Computed values

We ran DFT-PBEsol on ordered FrBa0.5Sr0.5F3 in Fm-3m (-2% biaxial strain parallel to (111)) (remark: doubtful: the cell may not be fully relaxed; without LO-TO splitting) and found that its ω_max(Γ) is 437 1/cm.
When Ti3Rh5 in P4/mmm is calculated with SevenNet-l3i5 (machine-learned potential) (remark: doubtful: it relaxed to a cell whose proportions differ from the given one's by over 8%; without LO-TO splitting), the ω_max(Γ) is 292 1/cm.
When LaCu3Si in P4mm is calculated with MACE-MPA-0 (machine-learned potential) (remark: without LO-TO splitting), the ω_max(Γ) is 302 1/cm.
When HfMnPdTi in P4mm is calculated with DFT-HSE06 (remark: without LO-TO splitting), the ω_max(Γ) is 317 1/cm.
When Br6F3Lu2Y in C2/m (uniaxial strain ∥ [001]: +0.5%) is calculated with r2SCAN+D3(BJ) (remark: without LO-TO splitting), the ω_max(Γ) is 521 1/cm.
We ran rVV10 on α-GeSe in Pnma (uniaxial strain ∥ [010]: -0.5%) (remark: without LO-TO splitting) and found that its ω_max(Γ) is 210 1/cm. In experiments on unstrained GeSe (gamma, hexagonal layered, P63mc), the highest zone-centre phonon is 269 cm⁻¹ (Raman spectroscopy).
We ran r2SCAN+rVV10 on AlZn3 in I4/mmm (remark: without LO-TO splitting) and found that its ω_max(Γ) is 251 1/cm.
We ran DFT-r2SCAN on AgCu3O2 in P2 (at the lattice parameters of InCu3O2) (remark: without LO-TO splitting) and found that its ω_max(Γ) is 613 1/cm.
When Cl6PdTl2 in Fm-3m is calculated with SevenNet-l3i5 (machine-learned potential) (remark: without LO-TO splitting), the ω_max(Γ) is 296 1/cm.
We ran DFT-PBEsol on As2Ga5InP4 in P3m1 (at the lattice parameters of InAl5P4As2) (remark: without LO-TO splitting) and found that its ω_max(Γ) is 368 1/cm.
We ran DFT-PBEsol on Cd7Se3Te4 in R3m (remark: without LO-TO splitting) and found that its ω_max(Γ) is 190 1/cm.
When Cu2MgSSe3Sn in Cm is calculated with PET-OMat-S (machine-learned potential) (remark: without LO-TO splitting), the ω_max(Γ) is 317 1/cm.
We ran PET-MAD-S 1.6 (machine-learned potential) on SrInO6I in P312 (on the lattice of RaInO6I) (remark: without LO-TO splitting) and found that its ω_max(Γ) is 643 1/cm.
When LaSc3 in Cmmm is calculated with MACE-MPA-0 (machine-learned potential) (remark: without LO-TO splitting), the ω_max(Γ) is 165 1/cm.
When AuCu I (uniaxial strain ∥ [100]: -1%) is calculated with DFT-PBEsol (remark: without LO-TO splitting), the ω_max(Γ) is 203 1/cm.
When CuV in Pm-3m is calculated with DFT-r2SCAN (remark: without LO-TO splitting), the ω_max(Γ) is 201 1/cm.
When AgC2K in P4/mmm (-2.25% biaxial strain parallel to (110)) is calculated with HISS (remark: without LO-TO splitting), the ω_max(Γ) is 2175 1/cm. As measured, unstrained AgC2K (P4/mmm) has a highest zone-centre phonon of 1963 cm⁻¹ (Raman).
We ran MACE-MPA-0 (machine-learned potential) on AgCuSSiTe3Zn in P1 (remark: without LO-TO splitting) and found that its ω_max(Γ) is 381 1/cm.
We ran SevenNet-0 (machine-learned potential) on In2O6ScY in P1 (remark: without LO-TO splitting) and found that its ω_max(Γ) is 615 1/cm.
We ran DFT-HSE06 on AgAsLa in P63/mmc (remark: without LO-TO splitting) and found that its ω_max(Γ) is 206 1/cm.
When Cd3Hg3Se2Te4 in Cm (+2.4% uniaxial strain along [010]) is calculated with DFT-PBEsol (remark: without LO-TO splitting), the ω_max(Γ) is 174 1/cm.
When AgCuS4Sr2 in C2/m is calculated with DFT-PBEsol (remark: without LO-TO splitting), the ω_max(Γ) is 328 1/cm.
We ran DFT-PBEsol on Ba2CuO3 in Immm (+1.5% biaxial strain parallel to (001), zero out-of-plane strain) (remark: without LO-TO splitting) and found that its ω_max(Γ) is 470 1/cm.
When ordered KLiSe0.5Te0.5 in P4mm (uniaxial strain ∥ [110]: -1.2%) is calculated with DFT-PBEsol (remark: without LO-TO splitting), the ω_max(Γ) is 354 1/cm.
We ran PET-MAD-S 1.6 (machine-learned potential) on GeSe2 in P3121 (remark: without LO-TO splitting) and found that its ω_max(Γ) is 283 1/cm.
When ordered Ge0.2Si0.8 in I-4m2 (1 GPa) is calculated with DFT-r2SCAN (remark: without LO-TO splitting), the ω_max(Γ) is 508 1/cm.
When BrInS in P3m1 is calculated with r2SCAN+D3(BJ) (remark: without LO-TO splitting), the ω_max(Γ) is 281 1/cm.
We ran DFT-r2SCAN on LaSc3N4 in P-43m (remark: without LO-TO splitting) and found that its ω_max(Γ) is 590 1/cm.
We ran DFT (LDA) on Ca2SnGeS4 in P2/m (on the lattice of Ca2SnGeSe4) (remark: without LO-TO splitting) and found that its ω_max(Γ) is 233 1/cm.
We ran DFT-r2SCAN on Mg4NbBiN6 in Cm (remark: without LO-TO splitting) and found that its ω_max(Γ) is 813 1/cm.
We ran MACE-MPA-0 (machine-learned potential) on CsGeRbS4Th in P2/m (remark: without LO-TO splitting) and found that its ω_max(Γ) is 287 1/cm.
We ran DFT-r2SCAN on Cd2Ge2AsP3 in C2 (+1% uniaxial strain along [100]) (remark: without LO-TO splitting) and found that its ω_max(Γ) is 370 1/cm.